Calculated properties

At the r2SCANh level, Mg₂Zn₅STe₆ [#160] shows a calculated smallest direct gap of 1.506 eV.
According to DFT (r2SCAN), SrRh₂As₂ [#154] (with the lattice vectors of SrRh₂P₂) (remark: doubtful: the gap is so narrow that the bands may be crossed or inverted) has a calculated smallest direct gap of 0.275 eV.
According to r2SCAN+D3(BJ), Zr₂TiSSe₅ [#8] (under an applied pressure of 0.5 GPa) has a calculated smallest direct gap of 0.457 eV.
At the GLLB-SC level, MgHgS₂ [#166] shows a calculated smallest direct gap of 3.469 eV.
At the hybrid DFT (HSE06) level, OsSbS [#14] (with the lattice vectors of FeSbS) shows a calculated smallest direct gap of 2.365 eV. Measurements on unstrained OsSbS (P21/c) find a band gap of 1.2 eV (thermal gap, from data above 700 K, resistivity vs temperature).
At the RS-DDH level, beta-lithium antimonide (sheared by +1.2% between the [110] and [001] axes) shows a calculated smallest direct gap of 3.040 eV. Measurements on Li3Sb (Fm-3m) find a smallest direct gap of 3.1 eV (film, optical).
At the HISS level, CsRbAu₂Te₂Se₄ [#5] (+1% [100] uniaxial strain) shows a calculated smallest direct gap of 2.291 eV.
At the DFT (PBEsol) level, KLa₂NbO₆ [#12] (+3% equibiaxial strain in (010), other strain components zero) shows a calculated smallest direct gap of 3.742 eV.
At the evGW0@r2SCAN level, Cu₂ZnSiS₄ (copper zinc silicon sulfide) [#31] (+1.5% [001] uniaxial strain) shows a calculated smallest direct gap of 2.426 eV. When unstrained Cu2ZnSiS4 (wurtz-stannite, Pmn21) is measured, the smallest direct gap is 3.32 eV (300 K).
According to rSCAN, CsSbBr6 [R-3] has a calculated smallest direct gap of 1.432 eV.
According to DFT (LDA), Sc3InN4 [C2/m] has a calculated smallest direct gap of 1.338 eV.
According to DD-RSH-CAM+SOC, Rb₃KI₈ [#8] has a calculated smallest direct gap of 1.935 eV.
At the DD-r2SCANH level, MgCdGe₂As₄ [#82] (under an applied pressure of 3 GPa) shows a calculated smallest direct gap of 1.403 eV.
According to HSE03, RbCdP [P-6m2] (on the lattice of CsCdP) has a calculated smallest direct gap of 0.509 eV.
According to mBJ, In₃PAsSb [#20] has a calculated smallest direct gap of 0.632 eV.
According to DFT (PBEsol), Ba₂SrCaS₄ [#65] has a calculated smallest direct gap of 2.051 eV.
At the hybrid DFT (HSE06) level, PdO₂F₂ [#2] shows a calculated smallest direct gap of 2.203 eV.
According to hybrid DFT (HSE06), HfZrRh₂P₂ [#160] has a calculated smallest direct gap of 2.050 eV and a hole mass (harmonic mean over directions) of 0.307 m_e.
At the PBE0 level, Cu2O [Pn-3m] (+2% biaxial strain in the (110) plane) shows a calculated smallest direct gap of 2.721 eV. Measurements on unstrained Cu2O (cuprite, Pn-3m) find a band gap of 2.1 eV.
At the MS0 level, Ga₇P₅Sb₂ [#160] (remark: doubtful: the gap is so narrow that the bands may be crossed or inverted) shows a calculated smallest direct gap of 0.109 eV.
According to hybrid DFT (HSE06), enargite-type copper thiophosphate has a calculated smallest direct gap of 2.401 eV.
At the r2SCAN+SOC level, K₂SnZn₂Te₄ [#12] shows a calculated smallest direct gap of 0.984 eV.
At the HSEsol level, In₂AlN₃ [#36] shows a calculated smallest direct gap of 2.018 eV.
According to DD-r2SCANH, ZrS2 [Fd-3m] has a calculated smallest direct gap of 1.442 eV.